* MnRuO4 (I41/a), element: Ru: PBEsol+U+V average linear-response Hubbard U 5.86 eV, linear-response inter-site V averaged over the ligands 1.50 eV, d character of the VBM (PBEsol+U+V) 17 %
* Cr3CsTe3 (P63/m, #176): DFT (PBE) total magnetic moment per atom 0.00 μ_B/atom
* Co5Ga3 (Pbam, #55): PBEsol+Gutzwiller m*/m_band (Gutzwiller approximation) 1.30, T-linear electronic heat capacity coefficient per formula unit within the Gutzwiller approximation (GA) 43.7 mJ/(mol K²), Gutzwiller rms local moment √⟨m_z²⟩ at the most magnetic site 1.59 μB
* Br3CsCu2 (Cmcm, #63): r2SCAN meta-GGA average volume per atom 29.4 Å^3/atom [experimental value: volume 29.52 Å³/atom (diffraction)]
* C3Ni2Ta3 (I4/mmm, #139): r2SCAN meta-GGA total magnetic moment per atom 0.00 μ_B/atom
* CsGa2H8Na (R-3, #148): HSE06 hybrid DFT theoretical E_g^dir 6.44 eV
* Fe12ZnN4 (Im-3): a learned potential, which relaxed it where DFT didn't volume of the structure optimised with an ML potential alone 10.63 Å^3/atom, MLIP formation energy of the MLIP-relaxed structure 0.030 eV/atom, distance to the convex hull for the structure optimised solely with a machine-learnt potential 82 meV per atom
* Ac2MnNiO6 (I4/m, #87): r2SCAN+U average volume per atom 12.2 Å^3/atom